* BPO4 in I222, +1.5% uniaxial strain along [100]: PBE+D3(BJ) length of lattice vector a 4.290 Å, cell parameter along the b axis 4.688 Å, lattice parameter c 7.073 Å, mass density 2.470 g/cc, mean NN distance 1.526 Å, shortest B–X distance (X in the first shell) 1.516 Å; vs experiment: BPO4 (tetragonal, I-4): density 2.807 g/cm³ (X-ray density, hydrothermally grown)
* indium gallium aluminum oxide (In2GaAlO6) in #8, -2.4% biaxial strain in the (100) plane: LDA (remark: doubtful) hole effective mass (harmonic mean over directions) 1.654 m_0
* germanium(II) selenide in #216: SCAN density of states within about 0.2 eV of the Fermi energy 0.146 states/eV per atom
* lithium manganese oxide (Li8MnO6) in #148: PBE+U largest single-site spin moment (m_max) 3.150 μB
* magnesium metasilicate in #8, +1.5% biaxial strain in the (100) plane: rigid-ion Morse (force field) elastic strain energy 2.255 meV/atom, half-trace of the in-plane stress tensor (compression negative) 2.357 GPa
* scandium gallium nitride (Sc5Ga2N7) in #166: PBE conduction-band effective mass 0.39 m_0
* breithauptite (nickel monoantimonide) in #194: PBE cell volume per atom 17.6 Å³ per atom; vs experiment: volume 17.28 Å³/atom (diffraction)
* FeCo3PtNi3 intermetallic in #99, +2% uniaxial strain along [001], other dimensions held: PBE density of states within about 0.2 eV of the Fermi energy 1.065 states/eV per atom, DOS spin polarization near EF -67.05 %, largest single-site spin moment (m_max) 2.811 μB, elastic strain energy 3.823 meV/atom, tension-positive uniaxial stress 5.383 GPa
* rock-salt YSe in Fm-3m: PBEsol elastic tensor component C44 14.07 GPa, melting temperature 2285 K, Poisson's ratio (Voigt–Reuss–Hill average) 0.326, longitudinal wave velocity of the polycrystalline aggregate 4.699 km s⁻¹, transverse wave speed cT in a polycrystalline solid 2.389 km s⁻¹, Debye temperature from elastic constants 280.1 K; vs experiment: melting point 2390 K (polycrystal, visual polythermal analysis)
* HfZr2WI12 in R-3m: r²SCAN calculated bandgap 0.00 eV
* Ba1 O6 Sr1 Ti1 Zr1 in #25: LDA cell volume per atom 13.1 Å³ per atom
* FeRu in P4/mmm, +1% uniaxial strain along [100]: PBE (remark: doubtful) cell volume per atom 12.2 Å³ per atom
* Pt2 S2 Se1 Sn1 Te3, freestanding sheet, -2.4% uniaxial strain along a shortest lattice vector: r²SCAN (remark: doubtful) VBM depth below vacuum 5.44 eV
* EuInGa2 in I41/amd: PBE+U length of lattice vector a 4.516 Å, lattice parameter c 39.22 Å
* Pb2 S2 Se1 Sn2 Te1 in #25, +3% biaxial strain in the (001) plane: PET-MAD-S 1.6 (machine-learned potential) elastic strain energy 11.55 meV/atom, half-trace of the in-plane stress tensor (compression negative) 1.999 GPa
* ScZrGa2 intermetallic in #47, +1% biaxial strain in the (001) plane: PBEsol density of states within about 0.2 eV of the Fermi energy 0.771 states/eV per atom, Fermi-surface average of vF 3.444 10⁵ m/s, elastic strain energy 1.210 meV/atom, half-trace of the in-plane stress tensor (compression negative) 1.252 GPa
* indium gallium aluminum antimonide (In2GaAlSb4) in #25: PBEsol cell volume per atom 31.7 Å³ per atom
* scandium titanium oxide (Sc2Ti2O7) in #227: MACE-MPA-0 (machine-learned potential) incompressibility 192 GPa
* Ba3ZrRu2O9 in P63/mmc, -3.6% biaxial strain in the (0001) plane: PBEsol strain along the (0001) plane normal 2.682 %
* indium aluminum oxide (InAlO3) in #12: PBEsol (remark: doubtful) hole effective mass (harmonic mean over directions) 0.867 m_0
* potassium lanthanum aluminum arsenide (KLaAl2As2) in #6: PET-OMAD-S (machine-learned potential) ΔHf -0.47 eV atom⁻¹
* PtCu3 intermetallic in #221: rev-vdW-DF2 calculated bandgap 0.00 eV; vs experiment: band gap 0 eV (ordered L1_2, metallic, no gap)
* rutile (titanium(IV) oxide), +3.6% biaxial strain in the (001) plane, other dimensions held: PBEsol lowest ω_opt(Γ) (< 0 if imaginary) -168.4 cm-1, average ε∞ 7.835, n_avg (long-wavelength limit, mean over directions) 2.799; vs experiment: unstrained TiO2 (rutile, P42/mnm): electronic permittivity 7.37 (weighted mean over directions), refractive index 2.62 (smaller of the two principal indices)
* lanthanum yttrium aluminum oxide (La2YAlO6) in #148: PBEsol mass density 6.322 g/cc, mean NN distance 2.045 Å, length of lattice vector a 5.738 Å, lattice parameter c 13.54 Å, mean Y-site bond distance (CN = 6) 2.207 Å